Calculated properties

compound; space group; case; expt.; functional; remark; result
Al4PAs2Sb; I-42m; (100) surface, 14.4 Å film; -; SG4; -; calculated lowest direct band-gap energy E_dir 0.386 eV
CsAuTe₂Se (110) surface; C2/c, No. 15; film 11.6 angstroms in thickness; -; DFT-r2SCAN; -; calculated lowest direct band-gap energy E_dir 0.573 eV
MgPb₄Se₅; C2/m, No. 12; -; -; HSEsol; -; "calculated lowest direct band-gap energy E_dir 1.239 eV; directionally averaged hole effective mass (harmonic mean) 0.178 mₑ"
SnHg₃Se₄ (010) surface; Pmn2₁, No. 31; film 15.0 angstroms in thickness; -; rev-vdW-DF2; -; calculated lowest direct band-gap energy E_dir 0.882 eV
Cs₂PdTe₂ (010) surface; Immm, No. 71; film 12.3 angstroms in thickness; -; HSEsol+SOC; -; calculated lowest direct band-gap energy E_dir 0.995 eV
chalcopyrite ZnGeN₂ (110) surface; -; film 9.6 angstroms in thickness; bulk ZnGeN2 (beta-NaFeO2-type orthorhombic, Pna21): band gap 3.4 eV (powder, UV-vis diffuse reflectance); DFT-HSE06; -; calculated lowest direct band-gap energy E_dir 2.758 eV
Pb₅CdS₆ (101̄0) surface; P3̄m1, No. 164; film 3.6 angstroms in thickness; -; HISS+SOC; -; calculated lowest direct band-gap energy E_dir 1.918 eV
ordered AgTe₀.₅S₁.₅ (010) surface; Cc, No. 9; film 11.4 angstroms in thickness; -; HISS+SOC; -; calculated lowest direct band-gap energy E_dir 2.953 eV
SrMg₂P₂O₈; P3̄, No. 147; -; -; HSE12s; -; calculated lowest direct band-gap energy E_dir 7.002 eV
UO₂F₂; R3̄m, No. 166; freestanding sheet, thickness of 4 layers; -; HISS+SOC; -; calculated lowest direct band-gap energy E_dir 5.950 eV
CsI4; P21/c; (001) surface, 20.4 Å film; -; DFT-HSE06; -; calculated lowest direct band-gap energy E_dir 2.739 eV
SrAuAs (110) surface; I4₁md, No. 109; film 4.6 angstroms in thickness; -; HLE17; -; calculated lowest direct band-gap energy E_dir 0.514 eV
ordered Hf₀.₈Zr₀.₂SSe; Cm, No. 8; freestanding sheet, 1-layer slab; -; HSE06+D3; -; calculated lowest direct band-gap energy E_dir 1.544 eV
Na₂ZrTeO₆; R3̄, No. 148; -; -; sX-LDA; -; calculated lowest direct band-gap energy E_dir 4.713 eV
GeC; P2/m, No. 10; -; -; HISS; -; calculated lowest direct band-gap energy E_dir 1.330 eV
CsNaMgO₂ (110) surface; C2/c, No. 15; film 10.0 angstroms in thickness; -; SCAN+rVV10; -; calculated lowest direct band-gap energy E_dir 1.927 eV
CsNa₂CuS₂ (100) surface; I4/mmm, No. 139; film 7.4 angstroms in thickness; -; DFT-HSE06; doubtful: the cells may differ in a second way, such as a distortion that only some of them made, so their differences needn't come from the stated change; calculated lowest direct band-gap energy E_dir 2.425 eV
CaGeO₃ perovskite (001) surface; Pnma, No. 62; film 5.3 angstroms in thickness; -; DFT-HSE06; -; calculated lowest direct band-gap energy E_dir 4.064 eV
Al₂AsBi (110) surface; I4̄2d, No. 122; film 8.5 angstroms in thickness; -; DFT-PBEsol; -; calculated lowest direct band-gap energy E_dir 1.059 eV
BaRu₂O₆ (112̄0) surface; P3̄1m, No. 162; film 5.3 angstroms in thickness; -; DFT-HSE06; -; calculated lowest direct band-gap energy E_dir 0.877 eV
BaAg₂SiSe₂Te₂ (110) surface; Fmm2, No. 42; film 14.5 angstroms in thickness; -; rMS-RPBEl; -; calculated lowest direct band-gap energy E_dir 1.359 eV
NiBiSe (001) surface; P2₁3, No. 198; film 6.1 angstroms in thickness; -; r2SCAN+rVV10; -; calculated lowest direct band-gap energy E_dir 0.317 eV
MgCd2Zn2S5; Imm2; -; -; DFT-HSE06; -; calculated lowest direct band-gap energy E_dir 2.749 eV
K₄H₃F; I4/mmm, No. 139; -; -; DFT-HSE06; -; calculated lowest direct band-gap energy E_dir 4.847 eV